Simulation summary

| Crystal | Space group | Case | Method | Result | measured |
|---|---|---|---|---|---|
| GaAl6P7 | R3m | - | PBEsol | lattice constant a 3.866 Å; lattice constant c 66.26 Å; density 2.605 g/cm³; mean distance to the nearest neighbour 2.366 Å | - |
| CaAg | Cmcm | - | r2SCAN | lattice constant a 4.114 Å; lattice constant b 11.31 Å; lattice constant c 4.617 Å; density 4.572 g/cm³; mean distance to the nearest neighbour 3.016 Å | a = 4.058, b = 11.457, c = 4.654 Å (diffraction, on the paper's own axes) |
| W2S3Se | P-6m2, hexagonal | - | PBE+D3(BJ) | lattice constant a 3.183 Å; lattice constant c 24.60 Å; density 8.350 g/cm³; mean distance to the nearest neighbour 2.440 Å | - |
| Mo6W | Fmmm, orthorhombic | (001) in-plane biaxial strain of +1.5% | PBEsol | lattice constant a 3.179 Å; lattice constant b 4.499 Å; lattice constant c 30.65 Å; density 11.51 g/cm³; mean distance to the nearest neighbour 2.703 Å; shortest distance from Mo to its first shell of neighbours 2.700 Å | - |
| VTaN2 | P3m1, trigonal | pressurized to 3 GPa | PBEsol | lattice constant a 3.043 Å; lattice constant c 5.720 Å; density 9.409 g/cm³; mean distance to the nearest neighbour 1.887 Å; shortest distance from Ta to its first shell of neighbours 1.988 Å; longest distance from Ta to its first shell of neighbours 2.099 Å | - |
| CoDySi3 | Pm-3m, cubic | - | PBE | lattice constant a 6.134 Å | - |
| Hf3ZrCN3 | Pmm2 | -1% biaxial strain in the (001) plane | PBEsol | lattice constant a 3.178 Å; lattice constant b 4.481 Å; lattice constant c 6.470 Å; density 12.27 g/cm³; mean distance to the nearest neighbour 2.238 Å; shortest distance from Zr to its first shell of neighbours 2.241 Å | - |
| Sn2CGe | R3m | - | PBE | lattice constant a 3.967 Å; lattice constant c 20.11 Å; density 5.853 g/cm³; mean distance to the nearest neighbour 2.348 Å | - |
| 1T-TiSe2 | - | (0001) in-plane biaxial strain of -2.4% | PBE+D3(BJ) | lattice constant a 3.398 Å; lattice constant c 5.943 Å; density 5.751 g/cm³; mean distance to the nearest neighbour 2.526 Å; shortest distance from Se to its first shell of neighbours 2.526 Å; longest distance from Se to its first shell of neighbours 2.526 Å | unstrained TiSe2 (CdI2 type (C6), P-3m1): a = 3.54, c = 5.99 Å; unstrained TiSe2 (hexagonal, P-3m1): density = 5.26 g/cm³ |
| wurtzite InSb | P63mc | -1% biaxial strain in the (0001) plane | PBEsol | lattice constant a 4.554 Å; lattice constant c 7.609 Å; density 5.750 g/cm³; mean distance to the nearest neighbour 2.805 Å; shortest distance from In to its first shell of neighbours 2.805 Å; longest distance from In to its first shell of neighbours 2.826 Å | InSb (P63mc): a = 4.571, c = 7.522 Å (nanostructure, X-ray diffraction); unstrained InSb (cubic, F-43m): density = 5.78 g/cm³ |
| C54-TiSi2 | - | [001] axis strained uniaxially by -1.5% | PBE | lattice constant a 4.824 Å; lattice constant b 8.273 Å; lattice constant c 8.429 Å; density 4.108 g/cm³; mean distance to the nearest neighbour 2.517 Å; shortest distance from Ti to its first shell of neighbours 2.531 Å | TiSi2 (Fddd): a = 4.8, b = 8.268, c = 8.552 Å (diffraction, on the paper's own axes); unstrained TiSi2 (C54, Fddd): density = 4.04 g/cm³ |
| Al2BeO4 | Pnma, orthorhombic | - | PBE | lattice constant a 9.500 Å; lattice constant b 5.529 Å; lattice constant c 4.464 Å; density 3.597 g/cm³; mean distance to the nearest neighbour 1.704 Å | a = 9.396, b = 5.471, c = 4.424 Å (298 K, diffraction, on the paper's own axes), density = 3.6997 g/cm³ (chrysoberyl, orthorhombic, X-ray) |
| BiTiO3 | Pm-3m | - | r2SCAN | lattice constant a 3.943 Å; density 8.259 g/cm³; mean distance to the nearest neighbour 2.135 Å; shortest distance from Bi to its first shell of neighbours 2.788 Å; longest distance from Bi to its first shell of neighbours 2.788 Å | - |
| Cd4SnSiO8 | I-4 | -1.5% uniaxial strain along [001] | PBEsol | lattice constant a 7.679 Å; lattice constant c 6.853 Å; density 5.954 g/cm³; mean distance to the nearest neighbour 1.917 Å; shortest distance from Si to its first shell of neighbours 1.657 Å; longest distance from Si to its first shell of neighbours 1.657 Å | - |
| Na2BaSi4 | Ima2 | - | PBE | lattice constant a 9.550 Å; lattice constant b 18.07 Å; lattice constant c 8.549 Å; density 2.662 g/cm³; mean distance to the nearest neighbour 2.710 Å | a = 9.524, b = 17.98, c = 8.57 Å (296 K, diffraction, on the paper's own axes) |
| MgGeN2 | P3m1 | - | PBE | lattice constant a 3.244 Å; lattice constant c 5.409 Å; density 4.209 g/cm³; mean distance to the nearest neighbour 1.893 Å | MgGeN2 (Pna21): density = 4.41 g/cm³ (X-ray density, X-ray powder diffraction) |
| Ti3HfO8 | C222, orthorhombic | [100] axis strained uniaxially by +2.25% | PBEsol | lattice constant a 5.519 Å; lattice constant b 9.755 Å; lattice constant c 5.349 Å; density 5.191 g/cm³; mean distance to the nearest neighbour 1.946 Å; shortest distance from Ti to its first shell of neighbours 1.920 Å | - |
| Nb4TaN5 | C2/m, monoclinic | - | r2SCAN | lattice constant a 10.41 Å; lattice constant b 3.066 Å; lattice constant c 7.763 Å; density 9.542 g/cm³; mean distance to the nearest neighbour 2.165 Å; β of the conventional cell 119.0 ° | - |
| MoW4N5 | Cm, monoclinic | pressurized to 4 GPa | r2SCAN | lattice constant a 12.53 Å; lattice constant b 2.849 Å; lattice constant c 5.724 Å; density 14.77 g/cm³; mean distance to the nearest neighbour 2.163 Å; shortest distance from W to its first shell of neighbours 2.136 Å | - |
| InCaNH2 | P-6m2, hexagonal | - | rev-vdW-DF2 | lattice constant a 3.538 Å; density 2.794 g/cm³; mean distance to the nearest neighbour 2.200 Å; shortest distance from Ca to its first shell of neighbours 2.341 Å; longest distance from Ca to its first shell of neighbours 2.341 Å | - |
| V6O13 | C2/m, monoclinic | (001) in-plane biaxial strain of -1.5% | PBE | lattice constant a 11.76 Å; lattice constant b 3.625 Å; lattice constant c 10.43 Å; density 3.902 g/cm³; mean distance to the nearest neighbour 1.750 Å; shortest distance from O to its first shell of neighbours 1.641 Å | V6O13 (C2/m): a = 11.922, b = 3.68, c = 10.138 Å (on the paper's own axes); unstrained V6O13 (C2/m): density = 3.91 g/cm³ |
| Tl3GeF7 | P4/mbm, tetragonal | (001) in-plane biaxial strain of -1.6% | r2SCAN | lattice constant a 7.822 Å; lattice constant c 6.044 Å; density 7.354 g/cm³; mean distance to the nearest neighbour 2.169 Å; shortest distance from Ge to its first shell of neighbours 1.803 Å; longest distance from Ge to its first shell of neighbours 1.811 Å | - |
| GeSiCSn | P3m1, trigonal | pressurized to 2 GPa | rev-vdW-DF2 | lattice constant a 3.325 Å; lattice constant c 14.99 Å; density 5.355 g/cm³; mean distance to the nearest neighbour 2.166 Å; shortest distance from C to its first shell of neighbours 1.892 Å; longest distance from C to its first shell of neighbours 2.095 Å | - |
| MoWS2Te2 | P3m1, trigonal | (0001) in-plane biaxial strain of -2% | PBE+D3(BJ) | lattice constant a 3.247 Å; lattice constant c 26.02 Å; density 8.375 g/cm³; mean distance to the nearest neighbour 2.531 Å; shortest distance from S to its first shell of neighbours 2.401 Å; longest distance from S to its first shell of neighbours 2.426 Å | - |
| SnAl2SrO6 | Imm2, orthorhombic | pressurized to 3 GPa | PBE | lattice constant a 5.430 Å; lattice constant b 7.517 Å; lattice constant c 5.201 Å; density 5.574 g/cm³; mean distance to the nearest neighbour 1.959 Å; mean distance from the Sn site to its 5 nearest neighbours 2.121 Å | - |
| Cd2SSe | P-4m2, tetragonal | (110) in-plane biaxial strain of +3% | PBE | lattice constant a 4.266 Å; lattice constant c 12.48 Å; density 4.923 g/cm³; mean distance to the nearest neighbour 2.632 Å; shortest distance from S to its first shell of neighbours 2.598 Å; longest distance from S to its first shell of neighbours 2.600 Å | - |
| TiNb5CN5 | P3m1 | at 8 GPa | r2SCAN | lattice constant a 3.075 Å; lattice constant c 15.22 Å; density 7.920 g/cm³; mean distance to the nearest neighbour 2.159 Å; mean distance from the Ti site to its 6 nearest neighbours 2.125 Å | - |
| MoTeO6 | Pmn21, orthorhombic | (010) in-plane biaxial strain of +2% | rev-vdW-DF2 | lattice constant a 3.856 Å; lattice constant b 13.26 Å; lattice constant c 3.885 Å; density 5.345 g/cm³; mean distance to the nearest neighbour 1.851 Å; shortest distance from Te to its first shell of neighbours 1.827 Å | - |
| Zn2Ca | P6/mmm, hexagonal | (0001) in-plane biaxial strain of +1% | r2SCAN | lattice constant a 4.482 Å; lattice constant c 3.705 Å; density 4.400 g/cm³; mean distance to the nearest neighbour 2.786 Å; shortest distance from Zn to its first shell of neighbours 2.588 Å; longest distance from Zn to its first shell of neighbours 2.588 Å | - |
| CoPd5Bi2 | Pmma | - | PBE | lattice constant a 9.514 Å; lattice constant b 5.874 Å; lattice constant c 4.985 Å | - |
| AlB3N2P2 | P3m1, trigonal | (0001) in-plane biaxial strain of -1.2% | r²SCAN+D3(BJ) | lattice constant a 2.573 Å; lattice constant c 14.76 Å; density 2.931 g/cm³; mean distance to the nearest neighbour 1.824 Å; shortest distance from P to its first shell of neighbours 2.016 Å; longest distance from P to its first shell of neighbours 2.048 Å | - |
| ScGa2AlO6 | R3 | +1.2% uniaxial strain along [0001] | PBEsol | lattice constant a 5.029 Å; lattice constant c 13.57 Å; density 5.152 g/cm³; mean distance to the nearest neighbour 1.926 Å; shortest distance from Sc to its first shell of neighbours 2.027 Å; longest distance from Sc to its first shell of neighbours 2.185 Å | - |